Calculated properties

Al₃InP₂AsSb in Pmm2; PET-MAD-S 1.6+D3(BJ) (machine-learned potential); compression modulus 66 GPa
SrGe2 in P-3m1, (11-20) surface, 4.1 Å film; RPBE+D3; EA 3.44 eV
TaNb3C4 in Pm-3m; PBEsol; volume per atom 11.0 Å3/atom
TiCrC₂ in R-3m; r2SCAN+rVV10; density of states within about 0.4 eV of the Fermi energy 0.555 states/eV per atom
HfTi₃O₈ in P-4m2, neutral v_Ti defect (site 2 of 2), 48 atoms per supercell, pure elements as reference; PET-OMat-S (machine-learned potential); formation energy E_f 14.65 eV
Co₃Pd in Imm2; PBEsol; enthalpy of formation 0.08 eV per atom
Y4Sb2S3 in P-6m2; PBEsol; density 4.834 g/cc; ⟨d_NN⟩ 2.779 angstrom; a-axis lattice constant 8.319 angstrom; c lattice constant 3.985 angstrom; mean Sb–neighbor distance (6 nearest neighbors) 3.121 angstrom
InN, (110) thin film, around 11 angstroms thick, outermost indium swapped out for aluminum; PBE; valence band maximum below the vacuum level 5.24 eV
Bi₂O₂Se in I4/mmm; LDA; volume per atom 17.8 Å3/atom; vs experiment: volume = 18.49 Å³/atom (diffraction)
thortveitite (Sc2Si2O7) in C2/m, Ti substituting for Sc, 1 in 10; r²SCAN; total spin magnetic moment of the cell 1 Bohr magnetons; largest on-site spin moment 0.725 Bohr magnetons
RhAuPb₄(100) slab in I422, film thickness 13.9 Å; PBE; density of states within about 0.2 eV of the Fermi energy 0.505 states/eV per atom
NaAlSi in P4/nmm; optB86b-vdW; density of states within about 0.4 eV of the Fermi energy 0.140 states/eV per atom
GeSiN₂O(100) slab in P2₁, film thickness 9.7 Å; r2SCAN+D3(BJ); calculated E_g (direct) 3.452 eV
InGaAsSb in P3m1, Ti_In defect (next to 1 As and 3 Sb), substituted fraction x = 1/8; PBE; density of states within about 0.4 eV of the Fermi energy 0.148 states/eV per atom; spin polarisation of the electronic states near the Fermi level 42.34 %; total spin magnetic moment of the cell 0.724 Bohr magnetons; largest on-site spin moment 0.569 Bohr magnetons
InGa₂AlAs₄(11-20) slab in R3m, film thickness 10.3 Å; PBE; valence band maximum below the vacuum level 4.99 eV
TiTaGe₂Si₂ in C2; LDA; density of states within about 0.2 eV of the Fermi energy 0.285 states/eV per atom
NbWS₃Te in P3m1, Sb_Nb defect, substituted fraction x = 1/4; PBE+D3(BJ); ΔE_sub 3.27 eV
Mg₂Zn₃O₅ in R3m; PBEsol+D3(BJ) (remark: doubtful: it includes the strain energy of another functional's geometry); enthalpy of formation -1.98 eV per atom
TaN, (11-20) film, about 10 Å thick, with V for the outermost Ta; PBEsol; work function φ 4.15 eV
α-SnO, isolated sheet, thickness of 3 layers; LDA; EA 4.26 eV; vs experiment: SnO (P4/nmm): electron affinity = 3.8 eV (printed film about 4 nm thick, UPS)
In₆Al(100) slab in C2/m, film thickness 5.8 Å; PW91 (remark: doubtful: it includes the strain energy of another functional's geometry); surface energy 0.33 J/m²
Ge₄S₂SeTe in Pm; rev-vdW-DF2; Hill shear modulus 18.81 GPa; Hill Young's modulus E_H 46.29 GPa; Poisson's ratio (Voigt–Reuss–Hill average) 0.230
MgZnSe₂ in R-3m, neutral Mg_Zn defect, calculated in a cell of 28 atoms; r²SCAN; mean outward relaxation of the nearest neighbours around the defect 0.037 angstrom; maximum atomic displacement in the host lattice 0.038 angstrom
Th8Cd3Cu in P422, Au substituting for Cd (site 3 of 3), 1 in 6; r²SCAN; ΔE_sub -1.07 eV
In₄AlPAs₄ in Imm2; PET-OMat-S (machine-learned potential); Hill shear modulus 28.76 GPa; Hill Young's modulus E_H 73.12 GPa; Γ-point frequency of the computational cell's topmost phonon branch 349.7 1/cm; Poisson's ratio (Voigt–Reuss–Hill average) 0.271; hardness (Vickers, empirical estimate) 4.343 GPa; aggregate compressional wave velocity V_P 4.316 km/s
KNaGe7 in P3m1, (11-20) surface, 6.3 Å film; LDA (remark: doubtful); density of states within about 0.2 eV of the Fermi energy 0.179 states/eV per atom
Sb₄Se₃Te₃ in Cm; r2SCAN+D3(BJ); average spacing between neighboring layers 10.04 angstrom
Ga₈Se₇S, neutral v_Se defect (site 1 of 3) in a sheet, calculated in a cell of 32 atoms; HSE06@PBE; calculated largest gap near E_F 1.484 eV; calculated ε(lowest unoccupied) − ε(highest occupied) 1.484 eV
rhombohedral Bi₂Se₃; LDA (remark: doubtful: the gap is so narrow that the bands may be crossed or inverted); calculated E_g (direct) 0.043 eV; vs experiment: band gap = 0.3 eV (rhombohedral, single crystal)
Cu₂SeBr in R3m; MACE-MPA-0 (machine-learned potential); Hill shear modulus 11.99 GPa; Hill Young's modulus E_H 32.86 GPa; second-order elastic constant C11 63.40 GPa; second-order elastic constant C12 34.11 GPa; second-order elastic constant C13 28.50 GPa; second-order elastic constant C33 71.04 GPa
Ba2Pb2Zr3NbO12 in I4mm; MACE-MPA-0 (machine-learned potential); enthalpy of formation -2.86 eV per atom
H5As3O10 in P-1; PBEsol+D3(BJ); conduction-band effective mass 0.56 m_e